DFT results

At the DFT-HSE06 level, Ca5MgTe5S in Cm (+0.75% equibiaxial strain in (100)) shows a calculated band-gap energy of 2.40 eV.
At the r2SCAN+rVV10 level, TaNb2Se6H3 in Cm (ordered Cm structure with 67% unlike-atom pairs) shows a calculated band-gap energy of 1.68 eV.
At the DFT-HSE06 level, gadolinium yttrium titanium oxide (GdY3Ti4O12) in Pm (remark: not the ground state; doubtful) shows a calculated band-gap energy of 1.86 eV.
According to DFT-HSE06, indium gold aluminum germanide (In3AuAl3Ge2) in P-62m (+2.4% equibiaxial strain in (10-10)) has a calculated band-gap energy of 0.00 eV.
According to DFT-HSE06, Ni2AgS4 in P2/m (-2.4% biaxial strain in the (001) plane, other dimensions held) has a calculated band-gap energy of 0.00 eV.
According to r2SCAN+SOC, Ba2PtNi3 intermetallic in R-3m has a calculated band-gap energy of 0.00 eV.
According to evGW0@r2SCAN, ScGe2BiTe5 in P3m1 has a calculated band-gap energy of 0.96 eV.
At the DFT-HSE06 level, In4AlP4Sb in Imm2 shows a calculated band-gap energy of 1.03 eV.
At the DFT-r2SCAN level, COTe in R3m (at 0.5 GPa) shows a calculated band-gap energy of 3.09 eV.
According to DFT-HSE06, Hg2ZnTe3 in I4/mmm has a calculated band-gap energy of 0.00 eV.
At the DFT (LDA) level, CuAl intermetallic in P-6m2 shows a calculated band-gap energy of 0.00 eV. Measurements on CuAl (C2/m) find a band gap of 0 eV (metallic, no gap).
At the TM level, uranium germanide (UGe3) in Pm-3m shows a calculated band-gap energy of 0.00 eV. In the lab, it shows a band gap of 0 eV (a metal, no gap).
According to WC, Ni4AuIn in C2/m has a calculated band-gap energy of 0.00 eV.
According to DFT-PBEsol, sodium cadmium silicide (NaCdSi) in P4/nmm (using the NaAlSi cell parameters) has a calculated band-gap energy of 0.00 eV.
According to DFT-PBEsol, ilmenite-type ZnSnO3 (-1% [0001] uniaxial strain) has a calculated band-gap energy of 1.38 eV. In experiments on unstrained ZnSnO3 (R-3), the band gap is 3.7 eV (powder, optical absorption).
According to optB86b-vdW, Re5Ga intermetallic in Cmmm has a calculated band-gap energy of 0.00 eV.
At the DFT-PBEsol level, Ta2MnPt9 intermetallic in P4/mmm shows a calculated band-gap energy of 0.00 eV.
At the v2-sregTM level, Au4Pb intermetallic in I4/mmm shows a calculated band-gap energy of 0.00 eV.
According to r2SCAN+rVV10, ordered SnSe1.5Te0.5 in R3m has a calculated band-gap energy of 0.00 eV.
At the PBEsol+U level, SrSiVBiO8 in P3 shows a calculated band-gap energy of 1.30 eV.
At the DFT-r2SCAN level, ZnWN2 in P63/mmc shows a calculated band-gap energy of 0.50 eV.
According to DFT-PBEsol, Sc2CuC2 in C2/m has a calculated band-gap energy of 0.00 eV.
At the DFT-HSE06 level, Ni3Al in Cmmm shows a calculated band-gap energy of 0.00 eV. Experimentally, Ni3Al (Cu3Au type, Pm-3m) has a band gap of 0 eV (a metal, no gap).
At the r2SCAN0 level, Ca2LaInS4 in P2/m (-1.2% biaxial strain in the (001) plane) shows a calculated band-gap energy of 1.12 eV.
At the r2SCAN+rVV10 level, MnNiSeS in Pmm2 shows a calculated band-gap energy of 0.00 eV.
According to SCAN, strontium hafnium titanium selenide (Sr2HfTiSe6) in P4mm (at 1.5 GPa) has a calculated band-gap energy of 0.00 eV.
According to DFT-HSE06, rhombohedral LaAlO3 in R-3c (shear strain of +2.4% between the [1-100] and [11-20] directions) has a calculated band-gap energy of 5.17 eV. In experiments on unstrained LaAlO3 (R-3c), the band gap is 5.6 eV (single crystal, optical measurement).
At the DFT-HSE06 level, TiV4Cr intermetallic in F-43m shows a calculated band-gap energy of 0.00 eV.
According to DFT-HSE06, copper indium aluminum oxide (Cu2InAlO4) in P2/m (+1% equibiaxial strain in (100)) has a calculated band-gap energy of 2.09 eV.
At the DFT (LDA) level, SrMgPd2Hg intermetallic in I-4m2 (using the SrMgPd2Zn cell parameters) shows a calculated band-gap energy of 0.00 eV.
According to WC, cadmium titanium oxide (CdTiO3) in I4/mcm has a calculated band-gap energy of 1.72 eV. In experiments on CdTiO3 (Pnma), the band gap is 2.8 eV (powder, diffuse reflectance).
At the DFT-HSE06 level, 87R-SiC in R3m (+0.8% biaxial strain in the (0001) plane) shows a calculated band-gap energy of 2.86 eV. Experimentally, unstrained SiC (6H, P63mc) has a band gap of 3.03 eV.